Computed values

yttrium orthoscandate in #167, using the YLuO₃ cell parameters
functional: DFT-PBEsol
computed Eg^dir: 3.430 eV

aluminum(III) oxide in #148
functional: DFT-HSE06
computed Eg^dir: 7.789 eV
experiment: Al2O3 (α, R-3c): band gap 8.8 eV (direct)

WMoO₄ in #8, at 2 gigapascals
functional: HSE06@PBE
computed Eg^dir: 2.116 eV

wurtzite BAs in P63mc
functional: PBE0
computed Eg^dir: 3.757 eV
experiment: BAs (zinc blende, F-43m): smallest direct gap 4.12 eV (300 K, spectroscopic ellipsometry)

GaAl₂AsSb₂ in #44
functional: PBEsol+D3(BJ)
computed Eg^dir: 0.534 eV

scandium orthoniobate in #65, +3% uniaxial strain parallel to [010]
functional: DFT-r2SCAN
computed Eg^dir: 2.592 eV
experiment: unstrained ScNbO4 (monoclinic wolframite-type, P2/c): band gap 4.8 eV (powder, UV-vis diffuse reflectance)

Cd₂I₃Cl in #166, -0.8% isotropic strain within the (0001) plane
functional: r2SCAN+D3(BJ)
computed Eg^dir: 2.281 eV

Cd₂SSe in #115
functional: DFT-PBEsol
computed Eg^dir: 0.653 eV

monoclinic caustic soda in #11, +2.25% isotropic strain within the (010) plane
functional: PW91
computed Eg^dir: 3.005 eV

Ga₃B₃N₅As in #8, under uniaxial strain of +2.4% in the [100] direction, other dimensions fixed
functional: DFT-PBEsol
computed Eg^dir: 0.281 eV

CaMg₂Sb₂ in #164
functional: DFT-PBEsol
computed Eg^dir: 1.364 eV

K₆NBr₃ in #225
functional: r2SCANh
computed Eg^dir: 0.501 eV

In₂Al₅AsSb₄P₂ in #8, +1% uniaxial strain parallel to [100]
functional: HSE06+D3(BJ)-ATM
computed Eg^dir: 1.264 eV

MgPb₅Se₃Te₃ in #156
functional: r2SCAN+SOC
computed Eg^dir: 0.979 eV

B₂AsSb in #115
functional: HSE06@PBE
computed Eg^dir: 1.463 eV

rutile GeO2 in P42/mnm
functional: DFT-r2SCAN
computed Eg^dir: 2.513 eV
experiment: band gap 4.68 eV (rutile, 10 K, optical absorption)

scandium orthotantalate in #115
functional: GW (G0W0 from PBE)
computed Eg^dir: 4.343 eV

titanium nitride fluoride in #216
functional: GW (G0W0 from LDA)
computed Eg^dir: 3.409 eV

CdZn₂In₂O₆ in #160, (11-20) in-plane biaxial strain of +1.6%, no out-of-plane cell relaxation
functional: DFT-PBE
computed Eg^dir: 0.356 eV

PbSiC₂ in #156
functional: GW (G0W0 from PBEsol)
computed Eg^dir: 0.914 eV

ZnF2 in P3121
functional: DFT-PBEsol
computed Eg^dir: 3.764 eV
experiment: ZnF2 (P42/mnm): band gap 7.0 eV

H2CdO2 in P3m1
functional: GW (G0W0 from PBE)
computed Eg^dir: 3.558 eV

ScSnGeSbSe₅ in #156, +2% isotropic strain within the (0001) plane
functional: optB88-vdW
computed Eg^dir: 0.669 eV

Hf₂GeSiO₈ in #119
functional: PBEsol+U
computed Eg^dir: 4.767 eV